Calculated properties

Formula, Space group, Case, Functional, Result, measured
Nb6Fe7, #166, "hafnium at the niobium position (8-fold site), doped with 16.7% hafnium", SCAN+rVV10, electronic DOS in a window of about ±0.4 eV centered on the Fermi energy 0.890 states/eV per atom; degree of spin polarisation around E_F -7.23 %; net spin magnetic moment per cell 9.903 μ_B; maximum spin magnetic moment on a single atom 1.973 μ_B, -
A15 Mo3Si, -, "hafnium at the molybdenum position, doped with 16.7% hafnium", SCAN, electronic DOS in a window of about ±0.4 eV centered on the Fermi energy 0.435 states/eV per atom, -
ordered W0.2Mo0.8Rh, #123, -, optPBE-vdW, electronic DOS in a window of about ±0.4 eV centered on the Fermi energy 0.691 states/eV per atom, -
Ta3V8Au, #156, "neutral tantalum vacancy defect (next to 4 Ta and 12 V), 36-atom simulation cell", OFR2, electronic DOS in a window of about ±0.4 eV centered on the Fermi energy 1.147 states/eV per atom, -
Ti3Ta2NbRu6, #164, "neutral niobium antisite on the ruthenium site (next to 1 Nb, 3 Ta and 4 Ti), 36-atom simulation cell", HISS, electronic DOS in a window of about ±0.4 eV centered on the Fermi energy 0.302 states/eV per atom, -
SnW2MoS8, Pmm2, -, rev-vdW-DF2, electronic DOS in a window of about ±0.4 eV centered on the Fermi energy 0.220 states/eV per atom, -
TiAg2Al9, P4/mmm, "Ga substituting for Al (site 4 of 4), 5.56% Ga", DFT-HSE06, electronic DOS in a window of about ±0.4 eV centered on the Fermi energy 0.328 states/eV per atom, -
Mg3Cu8In, Cm, "Mn substituting for Cu (site 1 of 4), 1 in 24", DFT-r2SCAN, electronic DOS in a window of about ±0.4 eV centered on the Fermi energy 0.388 states/eV per atom; degree of spin polarisation around E_F -1.55 %; maximum spin magnetic moment on a single atom 3.900 μ_B, -
SrRu2BGe2, #123, -, optB88-vdW, electronic DOS in a window of about ±0.4 eV centered on the Fermi energy 0.423 states/eV per atom, -
Au2Ag5Al, Pbam, "neutral Al-on-Ag antisite (site 1 of 3), 32-atom cell", DFT-HSE06, electronic DOS in a window of about ±0.4 eV centered on the Fermi energy 0.248 states/eV per atom, -
Sc2SbBi, #166, -, rev-vdW-DF2, electronic DOS in a window of about ±0.4 eV centered on the Fermi energy 0.227 states/eV per atom, -
CoIn8, P31m, "Pb substituting for In (next to 9 In), 1 in 24", DFT-HSE06, electronic DOS in a window of about ±0.4 eV centered on the Fermi energy 0.353 states/eV per atom, -
ordered Hf0.25Zr0.75Bi, #59, "tantalum at the hafnium position, 1 out of 4", BEEF-vdW, electronic DOS in a window of about ±0.4 eV centered on the Fermi energy 0.611 states/eV per atom, -
Pt5SnSb, #123, "bismuth at the antimony position, 1 out of 4", LAK, electronic DOS in a window of about ±0.4 eV centered on the Fermi energy 0.361 states/eV per atom, -
L12 Ni3Al, -, -, SCAN, electronic DOS in a window of about ±0.4 eV centered on the Fermi energy 0.587 states/eV per atom; degree of spin polarisation around E_F -48.28 %; maximum spin magnetic moment on a single atom 0.335 μ_B, "ordered moment 0.075 μB (cubic Cu3Au type (L1_2), for Ni, magnetisation)"
Ta2NbSb, #131, -, r2SCAN+SOC, electronic DOS in a window of about ±0.4 eV centered on the Fermi energy 0.509 states/eV per atom, -
Au2CuSn4, #12, "neutral copper antisite on the tin site (5-fold site), 28-atom simulation cell", DFT-r2SCAN, electronic DOS in a window of about ±0.4 eV centered on the Fermi energy 0.374 states/eV per atom, -
Ti3Zn2O, #213, "gallium at the zinc position, 1 out of 8", r2SCAN+rVV10, electronic DOS in a window of about ±0.4 eV centered on the Fermi energy 0.777 states/eV per atom, -
Sn7Ge3Si4, #8, "bismuth at the tin position (site 3 of 7), 1 out of 21", DFT-r2SCAN, electronic DOS in a window of about ±0.4 eV centered on the Fermi energy 0.203 states/eV per atom, -
YB6, #221, "barium at the yttrium position, 1 out of 4", r2SCAN+rVV10, electronic DOS in a window of about ±0.4 eV centered on the Fermi energy 0.111 states/eV per atom, -
Sc4Sb2PS, #65, -, vdW-DF3-opt2, electronic DOS in a window of about ±0.4 eV centered on the Fermi energy 0.333 states/eV per atom; mixing energy relative to Sc4Sb3S and Sc4P3S in the Cmmm structure 88.09 meV atom⁻¹, -
MgZrRuRh, #99, -, DFT-HSE06, electronic DOS in a window of about ±0.4 eV centered on the Fermi energy 0.334 states/eV per atom, -
Au8CuSn2, #71, "neutral carbon interstitial, 33-atom simulation cell", DFT-HSE06, electronic DOS in a window of about ±0.4 eV centered on the Fermi energy 0.246 states/eV per atom, -
Li2WPd9, #123, -, TASK, electronic DOS in a window of about ±0.4 eV centered on the Fermi energy 0.716 states/eV per atom, -